Calculated properties

AlB2-type TiB2 (P6/mmm), spin polarisation off by DFT-r2SCAN → volume per atom 8.5 Å^3/atom; vs experimental value: TiB2 (P6/mmm): volume = 8.55 Å³/atom (diffraction)